Simulation summary

H4NF (P63mc), (10-10) surface, 7.5 Å film / LDA / CBM depth below vacuum: 1.3 eV
FeAsS (P21/c), (100) surface, 15.6 Å film / PBE (remark: doubtful) / E_vac − E_VBM: 4.9 eV
ScInSiGeO7 (P1), point defect P_O (site 2 of 7), 1 out of 21 / B3LYP / theoretical widest gap in the density of states around EF: 2.435 eV / theoretical energy gap between occupied and unoccupied states: 2.435 eV / total magnetization of the cell: 1 Bohr magnetons / maximum local spin moment: 0.359 Bohr magnetons
gold niobium selenide (Au3NbSe4) (P-43m) / r2SCAN / isotropic shear modulus μ (Hill approximation): 17.28 GPa / modulus of elasticity (Hill average): 44.28 GPa / C11: 66.92 GPa / C12: 17.19 GPa / C44: 13.49 GPa
gallium antimonide (I-4m2), point defect Sn_Ga, doped with 12.5% tin / PBE+D3 / D(E) averaged from about 0.4 eV below to about 0.4 eV above EF: 0.429 states/eV per atom
cadmium zinc sulfide (CdZn4S5) (R3m), (11-20) surface, 7.7 Å slab / PET-MAD-S 1.6 (machine-learned potential) / surface energy γ: 0.5 J m-2
nickel diantimonide (Pnnm) / PBE / cell length a: 5.233 Å / lattice parameter b: 6.365 Å / cell length c: 3.889 Å / density: 7.749 g/cm3 / mean nearest-neighbor separation: 2.555 Å / smallest interatomic separation: 2.555 Å; vs experiment: a = 5.17, b = 6.31, c = 3.83 Å (on the paper's own axes), density = 8 g/cm³ (nisbite, calculated from X-ray cell)
zirconium titanate(100) surface (I-4m2), 5.8 Å slab / PBE / CBM depth below vacuum: 4.1 eV
lithium rhodium silicide (LiRh2Si2) (P4/mbm), point defect Ge_Si, 1 out of 12 / PBE / D(E) averaged from about 0.4 eV below to about 0.4 eV above EF: 0.271 states/eV per atom
Si3C2Ge (P3m1), Sb substituting for Ge, 1 in 4 / PBE (remark: doubtful: it includes the strain energy of another functional's geometry) / ΔE_sub: 1.5 eV
lithium gallium silicide (LiGaSi) (F-43m) / vdW-DF-C09 (remark: doubtful: differences from other cells or methods may come from unequal k-meshes, smearings or other settings) / isotropic shear modulus μ (Hill approximation): 48.04 GPa / modulus of elasticity (Hill average): 114.1 GPa / C11: 110.3 GPa / C12: 36.07 GPa / C44: 57.06 GPa
Zr2TiSi3O12 (P2) / PBEsol (remark: doubtful) / hole effective mass (harmonic mean over directions): 2.198 m_0
potassium thallium chloride (KTlCl2) (P-3m1), (10-10) surface, 7.5 Å slab / PBEsol / mean nearest-neighbor separation: 2.962 Å / film thickness measured between the outermost atomic centers: 5.530 Å / smallest interatomic separation: 2.924 Å
dicopper antimonide, film with its surfaces parallel to the (001) planes, roughly 12 Å in thickness, outermost Sb sites occupied by Sn / PBE / D(E) averaged from about 0.2 eV below to about 0.2 eV above EF: 0.358 states/eV per atom
platinum, film with its surfaces parallel to the (001) planes, roughly 10 Å in thickness, outermost Pt sites occupied by Cu / LDA (remark: doubtful) / D(E) averaged from about 0.2 eV below to about 0.2 eV above EF: 1.265 states/eV per atom
chalcopyrite BeSnAs2(110) surface, 15.8 Å slab / PET-MAD-S 1.6 (machine-learned potential) / surface energy γ: 0.8 J m-2
B2NP (R3m), point defect B_P (q = 0), supercell of 28 atoms / r2SCAN / avg. 1NN radial relaxation around the defect (+ outward, − inward): -0.144 Å / max. displacement of host atoms: 0.156 Å
YIn3, (111) film, about 11 Å thick / PBE / cell length a: 6.582 Å / mean nearest-neighbor separation: 3.218 Å / thickness t measured between outermost atomic centres: 8.405 Å
CuBiOTe(100) surface (P4/nmm), 4.0 Å slab / r2SCAN / surface energy γ: 0.3 J m-2
Sr-122(101) surface (I4/mmm), 11.1 Å slab / PBE (remark: doubtful) / D(E) averaged from about 0.2 eV below to about 0.2 eV above EF: 1.050 states/eV per atom
BiSb3Se2Te4 (Cm), point defect V_Sb (q = 0) (site 1 of 3), relative to the pure elements, supercell of 30 atoms / PBE+D3(BJ) / defect formation enthalpy ΔHf: 1.8 eV
Cd3Se2Te(11-20) surface (P3m1), 4.4 Å slab / PBEsol / E_vac − E_VBM: 5.6 eV
NiCu2 intermetallic (Immm), (010) surface, 7.2 Å slab / PBEsol (remark: doubtful: it includes the strain energy of another functional's geometry) / surface energy γ: 2.4 J m-2
Ga2Ta3 intermetallic (P4/mbm), (100) surface, 3.4 Å slab / optB88-vdW / D(E) averaged from about 0.2 eV below to about 0.2 eV above EF: 1.010 states/eV per atom